Simulation summary

According to r2SCAN, the point defect Mo_Ti in Heusler TiCo2Al in Fm-3m, no. 225 (1/8 substitution) has a D(E) averaged from about 0.4 eV below to about 0.4 eV above EF of 0.344 states/eV per atom, a spin polarisation of the electronic states near the Fermi level of 87.27 %, a total spin moment ms of the cell of 10 μB and a largest local spin magnetic moment μ_spin of 0.976 μB. According to PBEsol, the point defect Ni_Co in VCo3 in Pm-3m, no. 221 (1/24 substitution) has a D(E) averaged from about 0.4 eV below to about 0.4 eV above EF of 0.982 states/eV per atom. At the PBEsol level, L21 Co2FeAl shows a D(E) averaged from about 0.4 eV below to about 0.4 eV above EF of 0.465 states/eV per atom, a spin polarisation of the electronic states near the Fermi level of -8.99 % and a largest local spin magnetic moment μ_spin of 2.693 μB. Experimentally, CoFe0.5Al0.5 (Pm-3m) has an ordered moment of 2.68 μB (film, 10 nm, for Fe, 300 K, XMCD sum rules). According to r2SCAN+SOC, AgRh5Se8 in I-4m2, no. 119 has a D(E) averaged from about 0.4 eV below to about 0.4 eV above EF of 0.520 states/eV per atom. According to r2SCAN, the point defect V_Sr^0 in SrNiSi2 in R3m, no. 160 (supercell size: 32 atoms) has a D(E) averaged from about 0.4 eV below to about 0.4 eV above EF of 0.281 states/eV per atom. According to HSE06, CrCoP in Pnma, no. 62 has a D(E) averaged from about 0.4 eV below to about 0.4 eV above EF of 0.219 states/eV per atom, a spin polarisation of the electronic states near the Fermi level of -19.11 % and a largest local spin magnetic moment μ_spin of 2.946 μB. According to r2SCAN+SOC, the point defect V_In^0 in Pd5In in R32, no. 155 (supercell size: 24 atoms) has a D(E) averaged from about 0.4 eV below to about 0.4 eV above EF of 1.277 states/eV per atom. According to r2SCAN+rVV10+SOC, the point defect H_i^0 in CuInSn in R-3m, no. 166 (supercell size: 24 atoms) has a D(E) averaged from about 0.4 eV below to about 0.4 eV above EF of 0.323 states/eV per atom. At the SOGGA level, TaNi6Al in P4/mmm, no. 123 shows a D(E) averaged from about 0.4 eV below to about 0.4 eV above EF of 0.365 states/eV per atom. According to r2SCAN+SOC, Hf substituting for La in La2Cu2O5 in P42/m (1 in 8) has a D(E) averaged from about 0.4 eV below to about 0.4 eV above EF of 0.355 states/eV per atom. At the HSE06 level, a neutral Ge vacancy (next to 2 Ni and 7 Pt) in Pt5NiGe3 in Cm (27-atom cell) shows a D(E) averaged from about 0.4 eV below to about 0.4 eV above EF of 0.363 states/eV per atom. At the r2SCAN+SOC level, Ge10Si5C in Pm shows a D(E) averaged from about 0.4 eV below to about 0.4 eV above EF of 0.072 states/eV per atom. At the HSE06 level, the point defect Sb_Ge^0 in GaGeSb in P-3m1, no. 164 (supercell size: 24 atoms) shows a D(E) averaged from about 0.4 eV below to about 0.4 eV above EF of 0.149 states/eV per atom. According to AM05, the point defect Cr_Mo (8-fold site) in Ta4W2Mo3 in P-3m1, no. 164 (1/12 substitution) has a D(E) averaged from about 0.4 eV below to about 0.4 eV above EF of 0.645 states/eV per atom. According to revTPSS, Hf2ZrTiSi8 in C222, no. 21 has a D(E) averaged from about 0.4 eV below to about 0.4 eV above EF of 0.342 states/eV per atom. At the r2SCAN level, the point defect Lu_Sc in Sc2PtPd in P4/mmm, no. 123 (1/16 substitution) shows a D(E) averaged from about 0.4 eV below to about 0.4 eV above EF of 0.595 states/eV per atom. At the MGGAC level, the point defect Bi_Sr^0 (site 3 of 3) in Sr7Bi3O2 in I4/mmm, no. 139 (supercell size: 24 atoms) shows a D(E) averaged from about 0.4 eV below to about 0.4 eV above EF of 0.156 states/eV per atom. At the HSE06 level, ordered YGa1.5Al1.5 in R-3m, no. 166 shows a D(E) averaged from about 0.4 eV below to about 0.4 eV above EF of 0.296 states/eV per atom. At the r2SCAN+SOC level, the point defect As_P^0 (site 6 of 6) in TaNb3AsP3 in Cm, no. 8 (supercell size: 32 atoms) shows a D(E) averaged from about 0.4 eV below to about 0.4 eV above EF of 0.208 states/eV per atom. According to vdW-DF2, Y2Ni3TiGe4 in P-4m2 has a D(E) averaged from about 0.4 eV below to about 0.4 eV above EF of 0.533 states/eV per atom. At the r2SCAN level, the point defect In_Au in Au2Bi3 in P6_3/mmc, no. 194 (1/12 substitution) shows a D(E) averaged from about 0.4 eV below to about 0.4 eV above EF of 0.366 states/eV per atom. According to r2SCAN, the point defect Pt_Cu in Ti2CuSn in P4/mmm, no. 123 (1/8 substitution) has a D(E) averaged from about 0.4 eV below to about 0.4 eV above EF of 0.956 states/eV per atom. According to OFR2, Hf7ZrC2N2 in C2, no. 5 has a D(E) averaged from about 0.4 eV below to about 0.4 eV above EF of 0.443 states/eV per atom. According to MS-B86bl, the point defect H_i^0 in Mo7RuN8 in P3m1, no. 156 (supercell size: 32 atoms) has a D(E) averaged from about 0.4 eV below to about 0.4 eV above EF of 0.332 states/eV per atom. At the BLYP level, the point defect Nb_V (8-fold site) in V7Sn in I4/mmm, no. 139 (1/28 substitution) shows a D(E) averaged from about 0.4 eV below to about 0.4 eV above EF of 1.261 states/eV per atom. According to PBEsol, Zr3In in I4/mmm, no. 139 has a D(E) averaged from about 0.4 eV below to about 0.4 eV above EF of 0.956 states/eV per atom. At the r2SCAN level, the point defect Li_Ni in ZrNiAuAl in P-6m2, no. 187 (1/8 substitution) shows a D(E) averaged from about 0.4 eV below to about 0.4 eV above EF of 0.433 states/eV per atom. At the SCAN+rVV10 level, the point defect Fe_Cr in TiCr in P6_3/mmc, no. 194 (1/18 substitution) shows a D(E) averaged from about 0.4 eV below to about 0.4 eV above EF of 1.159 states/eV per atom. According to r2SCAN, the point defect Zn_Al (4-fold site) in In4Al2N5As in Cm, no. 8 (1/6 substitution) has a D(E) averaged from about 0.4 eV below to about 0.4 eV above EF of 0.036 states/eV per atom. According to PBEsol, the point defect Pb_Ta in Ta2WMo2Si3 in C2/c, no. 15 (1/8 substitution) (remark: doubtful: the cell isn't fully relaxed) has a D(E) averaged from about 0.4 eV below to about 0.4 eV above EF of 0.545 states/eV per atom. According to HSE12s, the point defect Re_Mn in Y2MnNi4P3 in P-4m2, no. 115 (1/4 substitution) has a D(E) averaged from about 0.4 eV below to about 0.4 eV above EF of 0.322 states/eV per atom, a spin polarisation of the electronic states near the Fermi level of 2.63 %, a total spin moment ms of the cell of 20.26 μB and a largest local spin magnetic moment μ_spin of 4.337 μB. At the PBEsol level, the point defect Ga_Sn in UAu2Sn in R-3m, no. 166 (1/8 substitution) shows a D(E) averaged from about 0.4 eV below to about 0.4 eV above EF of 1.723 states/eV per atom, a total spin moment ms of the cell of 0.000 μB and a largest local spin magnetic moment μ_spin of 2.066 μB.